Calculated properties

Task: estimate the r2SCAN result for Ca6Sc2Cu5Au3 (I4mm, tetragonal).
Answer: calculated band gap 0.00 eV

Task: estimate the rev-vdW-DF2 result for the (10-10) surface plane of LaPd2Ga (R-3m, rhombohedral) (7.6 Å thick layer).
Answer: work function 3.41 eV

Task: estimate the SCAN result for a neutral As-on-Mg antisite (site 1 of 3) in CsMg3CdAs3 (Pmm2) (32-atom cell).
Answer: net spin moment of the cell 1 μB and largest spin moment on one atom 0.230 μB

Task: estimate the HSE06 result for Mo5B2As (I4/mcm, tetragonal).
Answer: calculated band gap 0.00 eV

Q: What does HSE12s give for a (001) thin film of ferrous fluoride (FeF2) (approximately 10 Å thick, with Br on the outermost F sites)?
A: The net magnetic moment is 1.33 μB per atom.

Task: estimate the r2SCAN result for GaAl4PAs4 (Cm).
Answer: calculated smallest direct gap 1.788 eV

Q: What does r2SCAN give for the (110) surface plane of Ti2CrCo (P4/mmm, tetragonal) (8.4 Å thick layer)?
A: The work function is 4.25 eV.

Task: estimate the r2SCAN result for neutral Ni on the Cu site (Ni_Cu) (site 1 of 2) in Zr2RhNiCu2In2 (P-4m2, tetragonal) (32-atom supercell).
Answer: density of states within about 0.4 eV of the Fermi level 0.561 states/eV per atom

Q: What does r2SCAN give for the (10-10) surface plane of ScPtNiGa (P63mc, hexagonal) (3.6 Å thick layer)?
A: The mean distance to the nearest neighbour is 2.420 Å, the distance between the film's outermost nuclei is 2.106 Å and the shortest distance between two atoms is 2.374 Å.

Task: estimate the PBEsol result for the (101) surface plane of ThCuPO (P4/nmm, tetragonal) (10.5 Å thick layer).
Answer: surface energy 1.45 J/m²

Q: What does B1WC give for a Cr-on-Ag substitution (Cr_Ag) in chalcopyrite silver aluminum diselenide (site fraction 1/10) (remark: doubtful)?
A: The calculated widest gap near the Fermi level is 0.917 eV.
Measurements on undoped AgAlSe2 (I-42d) find a band gap of 2.55 eV.

Q: What does PET-MAD-S 1.6 (machine-learned potential) give for a neutral Cu-site vacancy (V_Cu) in CaAu10Cu2 (P-1, triclinic) (26 atoms per supercell, pure elements as reference)?
A: The formation energy is 0.67 eV.